Computed values

formula	space group	lab value	functional	atomic volume [Å³/atom]
tetragonal Cu₂Mg₂Au₃	I4mm	-	PET-MAD-S 1.6 (machine-learned potential)	16.1
tetragonal PdY₅Te₄	I4/m	-	r2SCAN+SOC	28.7
Ba12AlZn2	I4/m	-	r2SCAN	51.6
AgCuAlGaSe2Te2	C2	-	HSE06	26.3
Y2NiF8	C2/m	-	r2SCAN+rVV10	12.8
cubic potassium hexafluoronickelate(IV) (K₂NiF₆)	Fm3̄m	-	PBEsol	14.6
Cd2SnS4	I-42m	-	HSE06	27.2
Ag2AlBS4	C2	-	HSE06	18.7
HgZn3Te4	Cm	-	r2SCAN	30.2
Sc8TeS3	I4mm	-	PBEsol	21.1
monoclinic TaAlSeS₃	C2/m	-	rev-vdW-DF2	20.9
triclinic Ni₂Co₃Fe	P1̄	-	EAM (force field)	11.1
orthorhombic NbTi₂Si₆	C222	-	PBEsol	14.0
tetragonal Au₂BaF₁₂	P4̄m2	-	PET-MAD-S 1.6+D3(BJ) (machine-learned potential)	16.9
cubic tungsten trioxide	-	WO3 (P21/c): volume = 13.22 Å³/atom (diffraction)	SOGGA	13.8
Ta3VPt4	Fmm2	-	HSEsol	15.4
trigonal CdBeSeTe	P3m1	-	MACE-MPA-0 (machine-learned potential)	26.2
BeCdSe2	Pmc21	-	PBEsol	21.9
monoclinic In₃Ag₈	C2/m	-	PET-MAD-S 1.6 (machine-learned potential)	18.6
orthorhombic Ca₄SbTe₂Br	Cccm	-	PBEsol	30.6
orthorhombic GaV₂Ti₂S₈	Imm2	-	PBEsol	17.4
tetragonal Zn₁₂Nb₂TiTa	I4/mmm	-	r2SCAN	14.7
hexagonal Ga₂CuZr₆	P6̄2m	-	PBEsol	19.6
Rb4K2AsP	C2/m	-	HSE06	39.9